Simulation summary

- Ge$_5$Si$_{11}$ in Pm, neutral Ge vacancy defect (site 4 of 5), 32-atom simulation cell, Ge-rich chemical potentials: DFT (LDA) (remark: doubtful: it includes the strain energy of another functional's geometry) formation energy 2.57 eV
- CdS$_2$Zn (11$\bar{2}$0) in R3m, thickness t = 7.9 Å: DFT-PBEsol E$_{vac}$ − E$_{CBM}$ 4.05 eV
- hexagonal CdS: HSE06@PBE theoretical band gap E$_g$ 2.13 eV [expt.: band gap 2.45 eV (298 K)]
- Fe$_2$Ni$_3$Zn in P4/mmm: DFT (r2SCAN) (remark: doubtful: it includes the strain energy of another functional's geometry) E$_{form}$ -0.13 eV atom⁻¹
- hexagonal close-packed Ru (0001), thickness t = 10.7 Å: DFT-PBEsol (remark: doubtful: it includes the strain energy of another functional's geometry) specific surface energy 3.13 J m⁻²
- In$_2$SSe in Cm, ultrathin sheet, layer count 1: PBE+D3(BJ) (remark: doubtful) valence band maximum below the vacuum level 6.13 eV
- TiNbC2 in R-3m: DFT (r2SCAN) DOS near E$_F$ (about ±0.2 eV) 0.299 states/eV per atom, Fermi velocity averaged over the Fermi surface 6.575 10⁵ m/s
- Te$_2$Zr in P$\bar{3}$m1, ultrathin sheet, number of layers: 2: PBE+D3(BJ) cleaving energy 0.59 J m⁻²
- Ge$_3$Si$_2$Sn (100) in I$\bar{4}$m2, 8.1 Å slab, dangling bonds saturated with H: DFT-PBEsol E$_{vac}$ − E$_{CBM}$ 3.55 eV
- C54-Si$_2$Ti (001), thickness t = 4.2 Å: DFT-PBEsol E$_{vac}$ − E$_F$ 4.05 eV [expt.: Si2Ti (Fddd): work function 3.95 eV]
- CGe$_5$Si$_5$Sn in Pm: PET-MAD-S 1.6 (machine-learned potential) volume per atom 20.2 A^3/atom
- C$_2$TaZr (110) in P4/mmm, thickness t = 9.2 Å: DFT-PBEsol (remark: doubtful: it includes the strain energy of another functional's geometry) specific surface energy 1.65 J m⁻²
- Al5GaN6 in P31m: hybrid DFT (HSE06) theoretical maximum gap around the Fermi energy 5.137 eV, theoretical gap between the highest occupied and lowest unoccupied levels 5.137 eV
- Fe$_2$Ni (10$\bar{1}$0) in P$\bar{3}$m1, thickness t = 16.8 Å: DFT (LDA) (remark: doubtful) net magnetic moment μ 1.77 Bohr magnetons per atom
- FeCoPtNi in Cm: PET-OMat-S (machine-learned potential) E$_{form}$ -0.08 eV atom⁻¹
- L12 Fe$_3$Pt (111), thickness t = 4.2 Å: DFT-PBEsol average nearest-neighbor distance 2.572 angstrom, extent of the slab's atomic coordinates along the surface normal 2.134 angstrom, shortest interatomic contact 2.560 angstrom
- MgAgAs-type AuPbY (110), thickness t = 7.1 Å: PET-MAD-S 1.6 (machine-learned potential) specific surface energy 1.07 J m⁻²
- SnPb3Se4 in Pm-3m, neutral Sn vacancy, 32-atom cell: RPBE theoretical maximum gap around the Fermi energy 0.360 eV, theoretical gap between the highest occupied and lowest unoccupied levels 0.000 eV
- Hf2SSe3 in C2/m, sheet, 3 layers: HSE06@PBE theoretical lowest direct band-gap energy E$_{dir}$ 1.338 eV [expt.: bulk Hf2SSe3 (alloy, P-3m1): band gap 1.35 eV (300 K, optical absorption edge)]
- HfN$_2$Zr in Pm: DFT-PBEsol DOS near E$_F$ (about ±0.4 eV) 0.303 states/eV per atom
- AlCoCu (110) in I4mm, thickness t = 10.0 Å: WC DOS near E$_F$ (about ±0.2 eV) 0.787 states/eV per atom
- stishovite (O$_2$Si), (110) face, thickness t = 11.9 Å: PBE+D3(BJ) specific surface energy 1.62 J m⁻² [expt.: O2Si (amorphous, fused silica): mean surface energy 0.3 J/m² (approximate, solid-vapour)]
- chalcopyrite GaLiSe$_2$ (110), thickness t = 10.4 Å: MACE-MPA-0 (machine-learned potential) specific surface energy 0.38 J m⁻²
- Cu$_2$S$_2$Se$_2$W in P2: DFT (LDA) m$_h$* (harmonic average over directions) 0.771 m_e